First-principles data

According to PET-OMat-S (machine-learned potential), MgZrNi$_{2}$In in Cmmm, No. 65 has a ΔH$_{f}$ of -0.3 eV/atom.

When NiSi (Pnma) is measured, the formation enthalpy is -20.6 kcal/mol (298 K). According to RPBE, nickel monosilicide (NiSi) in Pmmn, No. 59 has a ΔH$_{f}$ of -0.4 eV/atom.

According to PBE, WC-type molybdenum phosphide has a ΔH$_{f}$ of -0.7 eV/atom.

At the SevenNet-l3i5 (machine-learned potential) level, TaSiC$_{2}$ in P6$_{3}$mc, No. 186 shows a ΔH$_{f}$ of 0.0 eV/atom.

At the r2SCAN level, Pb$_{3}$CdTe$_{4}$ in R-3m, No. 166 (remark: doubtful: it includes the strain energy of another functional's geometry) shows a ΔH$_{f}$ of -0.5 eV/atom.

According to LDA, Sn2Si3C2Ge3 in R3m has a ΔH$_{f}$ of 0.5 eV/atom.

According to PBEsol, Y$_{2}$LuScO$_{6}$ in R3, No. 146 has a ΔH$_{f}$ of -3.6 eV/atom.

When NiBr2 (R-3m) is measured, the formation enthalpy is -212 kJ/mol, or -0.732 eV/atom (298.15 K, solution calorimetry in HCl). According to PET-OMat-S+D3(BJ) (machine-learned potential), nickel bromide (NiBr$_{2}$) in R-3m, No. 166 has a ΔH$_{f}$ of -0.6 eV/atom.

At the PET-OMat-S (machine-learned potential) level, TaWMoP$_{3}$ in P3m1, No. 156 shows a ΔH$_{f}$ of -0.7 eV/atom.

At the TPSS level, Na$_{2}$CdCl$_{4}$ in Pbam, No. 55 (remark: doubtful: it includes the strain energy of another functional's geometry) shows a ΔH$_{f}$ of -1.5 eV/atom.

According to PBE+D3(BJ), Ba$_{2}$LaSbO$_{6}$ in C2/m, No. 12 has a ΔH$_{f}$ of -2.7 eV/atom.

At the r2SCAN level, Cs2BrCl in Fm-3m shows a ΔH$_{f}$ of -2.2 eV/atom.